At the r2SCAN meta-GGA level, C15 TaV2 (Fd-3m) shows a B_0 of 208 GPa. When it is measured, the bulk modulus is 194 GPa (resonant ultrasound spectroscopy).
At the r2SCAN meta-GGA level, Zr3Nb2Ge3 (Cmcm) shows a B_0 of 147 GPa.
According to r2SCAN meta-GGA, Ba3Zr2O6 (I4/mmm) has a B_0 of 99 GPa.
According to r2SCAN meta-GGA, Cr3Ti2S6 (R-3) has a B_0 of 88 GPa.
According to r2SCAN meta-GGA, InOF (Fddd) has a B_0 of 159 GPa.
According to r2SCAN+D4, β′-As2Te3 has a B_0 of 24 GPa. Experimentally, As2Te3 (C2/m) has a bulk modulus of 24 GPa (powder, high-pressure X-ray diffraction).
According to r2SCAN meta-GGA, K3BaNb2Mo2O12 (Fdd2) has a B_0 of 187 GPa.
At the r2SCAN meta-GGA level, gallium aluminum phosphide (GaAlP2) (P-4m2) shows a B_0 of 89 GPa.
At the r2SCAN meta-GGA level, GeTcO4 (Cmmm) shows a B_0 of 248 GPa.
According to r2SCAN meta-GGA, GdLuY2RuBr5 (P1) has a B_0 of 23 GPa.
According to r2SCAN meta-GGA, Heusler Ir2MnAl (Fm-3m) has a B_0 of 237 GPa.
At the r2SCAN meta-GGA level, scandium bismuth sulfide (Sc2BiS) (R-3m) shows a B_0 of 80 GPa.
At the r2SCAN meta-GGA level, titanium manganese oxide (Ti3Mn3O) (Fd-3m) shows a B_0 of 128 GPa.
At the r2SCAN meta-GGA level, Nb3SiC (Cmcm) shows a B_0 of 231 GPa.
According to r2SCAN meta-GGA, half-Heusler ScPdBi (F-43m) has a B_0 of 97 GPa.
According to r2SCAN meta-GGA, La2Fe2GaGe3 (P1) has a B_0 of 84 GPa.
According to r2SCAN meta-GGA, low-cristobalite AlPO4 (C2221) has a B_0 of 13 GPa. Experiment gives AlPO4 (berlinite, P3121) a bulk modulus of 29.3 GPa (298 K, adiabatic, constant electric field).
At the r2SCAN+rVV10 level, MgB4O7 (P6122) shows a B_0 of 213 GPa.
According to r2SCAN meta-GGA, cesium rubidium oxide (CsRbO) (R-3m) has a B_0 of 9 GPa.
According to r2SCAN+U, niobium vanadium oxide (Nb4VO12) (P1) has a B_0 of 90 GPa.
At the r2SCAN+U level, CoF2 (Pbcn) shows a B_0 of 106 GPa. Experiment gives CoF2 (rutile, P42/mnm) a bulk modulus of 110.41 GPa (298 K, adiabatic, Hill average from single-crystal elastic constants, ultrasonic pulse).
At the r2SCAN+U level, zirconium molybdenum oxide (ZrMoO4) (I41/amd) shows a B_0 of 271 GPa.
At the r2SCAN meta-GGA level, CeOs2 (Fd-3m) shows a B_0 of 220 GPa.
According to r2SCAN meta-GGA, ilmenite-type CuVO3 (R-3) has a B_0 of 168 GPa.